Mg5HgS4Te2 (P3m1) | MACE-MPA-0+D3(BJ) (machine-learned potential) | elastic stiffness constant C44: 8.16 GPa | isotropic Poisson ratio (VRH): 0.389 | isotropic aggregate VP: 4.069 km/s | shear sound speed (polycrystalline): 1.733 km/s | Debye temperature from elastic constants: 195.8 K
Lu2Ni3MnGe4 (P-4m2) | MACE-MPA-0 (machine-learned potential) | elastic stiffness constant C44: 46.98 GPa | isotropic Poisson ratio (VRH): 0.338 | isotropic aggregate VP: 4.170 km/s | shear sound speed (polycrystalline): 2.062 km/s | Debye temperature from elastic constants: 273.0 K
YAgAl (P63/mmc) | PET-OMat-S (machine-learned potential) | elastic stiffness constant C44: 32.59 GPa | isotropic Poisson ratio (VRH): 0.287 | isotropic aggregate VP: 4.572 km/s | shear sound speed (polycrystalline): 2.499 km/s | Debye temperature from elastic constants: 296.9 K
K2Cu (P6/mmm) | PBEsol | elastic stiffness constant C44: 1.66 GPa
Ni9AuBi2 (P4/mmm) | SevenNet-l3i5 (machine-learned potential) | elastic stiffness constant C44: 59.44 GPa | isotropic Poisson ratio (VRH): 0.353 | isotropic aggregate VP: 4.411 km/s | shear sound speed (polycrystalline): 2.100 km/s | Debye temperature from elastic constants: 295.2 K
Pd3Sb (Pm-3m) | PBEsol | elastic stiffness constant C44: 50.94 GPa | isotropic Poisson ratio (VRH): 0.381 | isotropic aggregate VP: 4.538 km/s | shear sound speed (polycrystalline): 1.987 km/s | Debye temperature from elastic constants: 265.9 K
Cd3BeSSe3 (P3m1) | PBEsol | elastic stiffness constant C44: 13.96 GPa | Hill shear modulus: 9.20 GPa | modulus of elasticity (Hill average): 26.17 GPa | isotropic Poisson ratio (VRH): 0.422
Ti (Pm-3n) | HSE06 | elastic stiffness constant C44: 14.63 GPa | largest local spin magnetic moment μ_spin: 1.083 Bohr magnetons | isotropic Poisson ratio (VRH): 0.366 | isotropic aggregate VP: 5.638 km/s | shear sound speed (polycrystalline): 2.592 km/s | Debye temperature from elastic constants: 332.0 K; vs experiment: Ti (P63/mmc): Poisson's ratio = 0.34 (>99% pure), longitudinal speed of sound = 6.07 km/s (polycrystal, 295 K), transverse speed of sound = 3.125 km/s (polycrystal, 295 K), Debye temperature = 425 K (calorimetric, from low-temperature specific heat, critically selected value)
ZnRhTe (F-43m) | SOGGA | elastic stiffness constant C44: 24.00 GPa | isotropic Poisson ratio (VRH): 0.419 | isotropic aggregate VP: 4.221 km/s | shear sound speed (polycrystalline): 1.579 km/s | Debye temperature from elastic constants: 201.5 K
Ga4SbN3 (P63mc) | GFN1-xTB (tight binding) | elastic stiffness constant C44: 32.40 GPa | isotropic Poisson ratio (VRH): 0.315 | isotropic aggregate VP: 4.628 km/s | shear sound speed (polycrystalline): 2.405 km/s | Debye temperature from elastic constants: 317.4 K
Pd8Tl (I4/mmm) | MACE-MPA-0 (machine-learned potential) | elastic stiffness constant C44: 62.55 GPa | isotropic Poisson ratio (VRH): 0.365 | isotropic aggregate VP: 3.973 km/s | shear sound speed (polycrystalline): 1.833 km/s | Debye temperature from elastic constants: 242.8 K
MgGeTe2 (P4/mmm) | PET-OMAD-S (machine-learned potential) | elastic stiffness constant C44: 23.57 GPa | isotropic Poisson ratio (VRH): 0.240 | isotropic aggregate VP: 4.082 km/s | shear sound speed (polycrystalline): 2.389 km/s | Debye temperature from elastic constants: 267.8 K
CrPt6Ga (P4/mmm) | MACE-MPA-0 (machine-learned potential) | elastic stiffness constant C44: 94.31 GPa | isotropic Poisson ratio (VRH): 0.344 | isotropic aggregate VP: 4.315 km/s | shear sound speed (polycrystalline): 2.103 km/s | Debye temperature from elastic constants: 284.0 K
Zn2SnSe4 (I-42m) | SevenNet-0 (machine-learned potential) | elastic stiffness constant C44: 19.41 GPa | isotropic Poisson ratio (VRH): 0.289 | isotropic aggregate VP: 3.120 km/s | shear sound speed (polycrystalline): 1.699 km/s | Debye temperature from elastic constants: 188.8 K
BaMgTe2 (P4/mmm) | vdW-DF-C09 | elastic stiffness constant C44: 13.20 GPa | isotropic Poisson ratio (VRH): 0.272 | isotropic aggregate VP: 3.719 km/s | shear sound speed (polycrystalline): 2.083 km/s | Debye temperature from elastic constants: 209.4 K
MgZnSe2 (P3m1) | PET-MAD-S 1.6 (machine-learned potential) | elastic stiffness constant C44: 17.62 GPa | isotropic Poisson ratio (VRH): 0.320 | isotropic aggregate VP: 4.408 km/s | shear sound speed (polycrystalline): 2.268 km/s | Debye temperature from elastic constants: 260.2 K